First-principles data

copper silver indium sulfide CuAgIn2S4 (space group I-4, #82)
functional: LDA
average volume per atom: 21.5 Å3/atom

Ba2Sb (space group I4/mmm), -1.5% uniaxial strain along [110]
functional: PBEsol
average volume per atom: 40.6 Å3/atom

Be2Zn3SSe4 (space group R3m), at 6 GPa
functional: SevenNet-0 (machine-learned potential)
average volume per atom: 18.9 Å3/atom

intermetallic FePt2 (space group Immm, #71)
functional: PBEsol
average volume per atom: 14.0 Å3/atom

intermetallic RuIn3 (space group P4_2/mnm, #136), +2% biaxial strain in the (110) plane
functional: PBEsol
average volume per atom: 22.6 Å3/atom

intermetallic NbPt2 (space group Immm, #71)
functional: LDA
average volume per atom: 15.4 Å3/atom
experimental value: volume 15.60 Å³/atom (diffraction)

zirconium indium tin nitride Zr4InSnN2 (space group P-6m2, #187)
functional: vdW-DF3-opt2
average volume per atom: 17.2 Å3/atom

NbPt2S5Se (space group P3m1)
functional: r2SCAN+D3(BJ)
average volume per atom: 19.5 Å3/atom

intermetallic W3Mo3Al2 (space group R32, #155)
functional: HSE06
average volume per atom: 15.1 Å3/atom

K4Pd2S5O (space group Cm)
functional: optPBE-vdW
average volume per atom: 22.1 Å3/atom

Sr2Ca2Mg2SbAsP2 (space group Cm, #8)
functional: PBEsol
average volume per atom: 26.0 Å3/atom

thallium telluride Tl2Te (space group P-3m1, #164)
functional: r2SCAN+SOC
average volume per atom: 35.7 Å3/atom
experimental value: Tl2Te (C2/c): volume 32.68 Å³/atom (293 K, diffraction)